Calculated properties

formula, symmetry, system, observed, functional, remark, static dielectric constant ε0
Mg3ZnS3Se, "Pmm2, no. 25", (001)-plane biaxial strain: -3%, -, PBEsol, -, 7.4
MgZnTe2, "P3m1, no. 156", (11-20)-plane biaxial strain: +4.5%, -, PBEsol, doubtful, 10.7
KLuS2, "R-3m, no. 166", (10-10)-plane biaxial strain: -3%, -, PBEsol, -, 11.6
ZnSc2O4, Fd-3m, -, -, LDA, -, 15.9
MgZnF4, "Cmmm, no. 65", -, -, PBE, -, 6.6
spinel CdGa2O4, Fd-3m, +1% biaxial strain in the (001) plane, -, r2SCAN, -, 11.3
MgZnO2, "P-4m2, no. 115", -, -, PBE, -, 7.7
Ba2ScTaO6, P4/mmm, "-3.6% biaxial strain in the (001) plane, other dimensions held", -, PBE, doubtful, 50.2
Mg2CdZn3O6, Cm, -0.75% uniaxial strain along [001], -, r2SCAN, -, 8.1
GaAl2PAs2, "P3m1, no. 156", +0.75% axial strain in the [0001] direction, -, PBE, doubtful, 12.5
AlTaO4, C2/m, -, -, PBEsol, -, 11.3
HfTiS2Se2, "C2, no. 5", lattice parameters set to HfSnS2Se2 values, -, PBEsol, -, 9.3
B5P3As2, "R3m, no. 160", -3% axial strain in the [0001] direction, -, PBEsol, -, 9.7
MgCdSn2O6, "R3, no. 146", -, -, PBE, -, 12.4
YScInN3, "P3m1, no. 156", -, -, PBE, -, 51.6
KCaCO3F, P-6m2, -3.6% biaxial strain in the (0001) plane, -, PBEsol, -, 6.7
InBAl2N4, "P-42m, no. 111", -, -, PBEsol, -, 11.4
w-BN, "P63mc, no. 186", -, "BN (phase not stated): static permittivity = 4.15 (283 K, at 100 Hz)", r²SCAN+D4, -, 6.8
rock-salt KH, -, -, -, PBEsol, -, 7.6
Sc2InN3, "Immm, no. 71", -, -, PBE, -, 50.1
GaPSe4, "I-4, no. 82", -, -, PBE, -, 10.1
InGa3N4, Pm, -, -, PBE, doubtful, 13.0
TiO2 (anatase), -, -2.25% axial strain along [001] at fixed cross-section, "unstrained TiO2 (anatase, I41/amd): static permittivity = 31", PBE, -, 55.2
ZnTe, F-43m, -1% biaxial strain in the (110) plane, "unstrained ZnTe (zincblende, F-43m): static permittivity = 10.1 (single crystal, clamped)", PBE, doubtful, 11.9
GeSi5N8, "R-3m, no. 166", -, -, r2SCAN, -, 12.7
BiI3, C2/m, -, BiI3 (R-3): static permittivity = 54 (in the basal plane), PBE+D3(BJ), -, 12.7
GaAlN2, "P3m1, no. 156", (11-20)-plane biaxial strain: +1%, -, PBEsol, -, 9.6
Ba2TiSnO6, Fm-3m, -, -, PBEsol, -, 30.2
rutile HfO2, -, (001)-plane biaxial strain: -2%, unstrained HfO2 (phase not stated): static permittivity = 25 (298 K), PBE, -, 27.1
KTl2AsO4, "I-42m, no. 121", -, -, PBEsol, doubtful, 19.9
Mg3ZnO4, "Cmmm, no. 65", (001)-plane biaxial strain: +2.4%, -, PBEsol, -, 15.0
LiNO3, R-3c, -, -, PBEsol, -, 7.0